Calculated properties

When HfO2 (amorphous) at ambient pressure is measured, the band gap is 5.7 eV (electron energy loss spectroscopy). Within HSE06@PBE, HfO2 [P42/nmc, No. 137] (at p = 9 GPa) is found to have a calculated band gap of 6.38 eV.
Experimentally, Mo0.5W0.5Se2 (monolayer, P63/mmc) has an optical gap of 1.65 eV (monolayer, 12 K, photoluminescence). WMoSe4 [P-6m2] (+2.4% biaxial strain in the (0001) plane) was studied in HSE06, where its calculated band gap equals 1.13 eV.
LiNbS3 [R-3] (+1.5% uniaxial strain along [1-100]) was studied in PBE, where its calculated band gap equals 0.94 eV.
Within LDA, NaInClI [R3m, No. 160] (at p = 2 GPa) is found to have a calculated band gap of 1.85 eV.
Rb2CsScF6 [I4/m, No. 87] (biaxial ε∥ = -2.4%, (110) plane) was studied in PBEsol, where its calculated band gap equals 6.15 eV.
As measured, In0.5Ga1.5O3 (alloy) has a band gap of 4.55 eV (film). ordered In0.5Ga1.5O3 [Cm, No. 8] (at p = 4.5 GPa) was studied in r2SCAN, where its calculated band gap equals 2.60 eV.
Within PBE, an ultrathin sheet of ordered HfS0.5Se1.5 is found to have a calculated band gap of 0.73 eV.
Cr2NiZn [P4/mmm, No. 123] was studied in PBEsol (remark: not the ground state), where its calculated band gap equals 0.00 eV.